First-principles data

When AlAs ((001)-plane biaxial strain: +1%) is calculated with PBEsol (remark: without LO-TO splitting), the top optical phonon is 349 cm-1. When unstrained AlAs (zinc blende, F-43m) is measured, the highest zone-centre phonon is 363 cm⁻¹ (Raman).
We ran MACE-MPA-0 (machine-learned potential) on TaSbS5 (I4mm, tetragonal) and found that its lowest optical phonon at the zone centre (negative if imaginary) is -75.09 cm⁻¹.
When CaH2 (P42/mnm, tetragonal) (at 16 GPa) is calculated with GW (G₀W₀@PBE), the calculated smallest direct gap is 3.487 eV.
We ran r²SCANh on cuprite (Cu2O) ((111)-plane biaxial strain: -1.2%) and found that its calculated smallest direct gap is 1.527 eV. Experimentally, unstrained Cu2O (Pn-3m) has a band gap of 2.1 eV (direct).
We ran r²SCAN+D3(BJ) on AlB3N4 (C2/m) and found that its volume is 9.7 Å³/atom.
We ran PET-OMat-S (machine-learned potential) on Cd3Zn3P4 (P-42m, tetragonal) and found that its energy of formation is 0.07 eV/atom.
When Al3Sn (C2/m, monoclinic) is calculated with PBEsol, the mean distance from the Al site to its 12 nearest neighbours is 2.989 Å.
When Mo2PS2 (R-3m) (at 4.5 GPa) is calculated with PBE+D3(BJ), the change in volume is -4.774 %.
When AlCu (P-6m2, hexagonal) ((0001)-plane biaxial strain: +2.4%) is calculated with vdW-DF2, the lowest optical phonon at the zone centre (negative if imaginary) is 147.1 cm⁻¹.
When HfNbCN (P4/mmm, tetragonal) ((001)-plane biaxial strain: +1.5%) is calculated with PBE, the volume is 11.8 Å³/atom.
When Lu3LaB (Pm-3m) is calculated with LDA (remark: without LO-TO splitting), the top optical phonon is 407 cm-1.
When WMoS2Se2 (Cm, monoclinic) is calculated with HSE03, the calculated band gap is 1.15 eV. As measured, WMoS2Se2 (alloy, P63/mmc) has an optical gap of 1.74 eV (nanostructure, UV-Vis absorbance).
We ran PET-MAD-S 1.6 (machine-learned potential) on Rh2Al5 (P63/mmc, hexagonal) ((10-10)-plane biaxial strain: +1%) and found that its energy relative to the unstrained cell is 2.351 meV/atom and its mean in-plane stress, positive in tension is 2.420 GPa.
We ran vdW-DF on TiWO5 (Amm2, orthorhombic) ((010) plane strained biaxially by +2.4%, remaining dimensions unchanged) (remark: doubtful) and found that its density of states within about 0.2 eV of the Fermi level is 0.085 states/eV per atom.
When RbLuSe2 (R-3m) (+6.75% shear strain between [11-20] and [1-100]) is calculated with PBE, the mean distance to the nearest neighbour is 2.949 Å, the shortest distance from Lu to its first shell of neighbours is 2.805 Å and the longest distance from Lu to its first shell of neighbours is 2.900 Å.
When GaAlAs2 (P3m1, trigonal) (at 20 GPa) is calculated with PET-OMAD-S+D3(BJ) (machine-learned potential), the volume is 18.4 Å³/atom.
We ran MACE-MPA-0 (machine-learned potential) on MgCu2SiO4 (P-3m1, trigonal) and found that its bulk modulus is 137 GPa.
We ran PBEsol on Hg3Sb (Pmmm) (at 8 GPa) and found that its volume is 21.8 Å³/atom.
When NaKCl2 (R-3m) is calculated with PBE+D3(BJ), the calculated band gap is 5.10 eV.
When Ga4AlP2As3 (R3m) is calculated with GFN1-xTB (tight binding), the volume is 22.9 Å³/atom.
When Ru2PtNi (P4/mmm, tetragonal) (-2.4% [100] uniaxial strain) is calculated with r²SCAN+rVV10, the density of states within about 0.2 eV of the Fermi level is 1.600 states/eV per atom and the mean Fermi velocity is 3.121 10⁵ m/s.
When Ge6S5Se (P2/m, monoclinic) is calculated with PBEsol, the calculated band gap is 0.00 eV.
When Mg4SnGeSi2O12 (P1, triclinic) ((100) plane strained biaxially by +2%, remaining dimensions unchanged) is calculated with PBEsol, the energy relative to the unstrained cell is 5.416 meV/atom and the mean in-plane stress, positive in tension is 3.801 GPa.
When Al3InP4 (P-43m, cubic) is calculated with PBE+D3, the mean electron mass is 0.48 m_e.
We ran revPBE on PbCaO2 (Pmma, orthorhombic) and found that its lowest optical phonon at the zone centre (negative if imaginary) is 73.30 cm⁻¹.
We ran GFN1-xTB (tight binding) on Sn3SiGe4 (P3m1) (-1% biaxial strain in the (11-20) plane) and found that its lowest optical phonon at the zone centre (negative if imaginary) is 17.22 cm⁻¹.
When Sn3SiO8 (R-3, rhombohedral) is calculated with MACE-MPA-0 (machine-learned potential) (remark: without LO-TO splitting), the top optical phonon is 708 cm-1.
We ran r2SCAN on La2Ru3Fe3Si4 (P2/m) (-0.5% uniaxial strain along [010]) and found that its density of states within about 0.4 eV of the Fermi level is 0.573 states/eV per atom, its spin polarisation near the Fermi level is -36.26 % and its largest spin moment on one atom is 2.031 μB.
We ran WC on AgCuCoSn (F-43m, cubic) (at 10 GPa) (remark: doubtful) and found that its net moment is 0.00 μB/atom.
When In3GaO6 (R3, rhombohedral) ((0001)-plane biaxial strain: -3%) is calculated with PET-OMat-S (machine-learned potential), the volume is 12.0 Å³/atom.
We ran PBEsol on TiBiFe2O6 (R3, rhombohedral) (at 12 GPa) and found that its density of states within about 0.2 eV of the Fermi level is 0.746 states/eV per atom and its largest spin moment on one atom is 3.415 μB.
We ran PBE0@PBE on InAlP2 (P-4m2) (+1% uniaxial strain along [001], other dimensions held) and found that its calculated band gap is 2.89 eV. In the lab, Al0.5In0.5P (alloy, F-43m) shows a smallest direct gap of 2.69 eV (film, 5 K).